Simulation summary

[DFT-r2SCAN] In1 Nb1 Ti2 in P4/mmm: mean atomic volume = 18.3 Å³ per atom
[DFT-r2SCAN] Ge6 Hf1 Ni6 in P6/mmm: mean atomic volume = 13.2 Å³ per atom
[PET-MAD-S 1.6 (machine-learned potential)] C3 W2 in Imm2: mean atomic volume = 11.8 Å³ per atom
[DFT-HSE06] Al3 Ga2 N1 P4 in P1: mean atomic volume = 17.9 Å³ per atom
[DFT-PBEsol] Ba1 Li2 S1 Se3 Si1 in Cm: mean atomic volume = 23.8 Å³ per atom
[DFT-r2SCAN] FeB-type TiSi: mean atomic volume = 14.7 Å³ per atom
[PET-MAD-S 1.6 (machine-learned potential)] Al4 S1 Se2 Te3 in Cm: mean atomic volume = 31.8 Å³ per atom
[DFT-PBEsol] In1 Po1 Rb1 in P2₁/m: mean atomic volume = 40.8 Å³ per atom
[DFT-r2SCAN] Bi2 Ni1 Ti4 in I4/mcm: mean atomic volume = 19.3 Å³ per atom
[DFT-PBEsol] C1 Cr2 Cu1 in Pmmn: mean atomic volume = 10.2 Å³ per atom
[DFT-PBEsol] ε-In₂S₃: mean atomic volume = 22.0 Å³ per atom; vs experiment: volume 21.83 Å³/atom (diffraction)
[rigid-ion Morse (force field)] Ge1 Mg6 O8 in Fm-3m: mean atomic volume = 10.1 Å³ per atom
[DFT-r2SCAN] SnGeSi4C4 in Cm: mean atomic volume = 13.1 Å³ per atom
[DFT-PBEsol] C3 Cd1 Hg2 N6 in C2/m: mean atomic volume = 13.7 Å³ per atom
[DFT-r2SCAN] F6 Mg1 Sn1 in R-3: mean atomic volume = 13.4 Å³ per atom
[r²SCAN+rVV10] FePt2Ni in C2/m: mean atomic volume = 13.4 Å³ per atom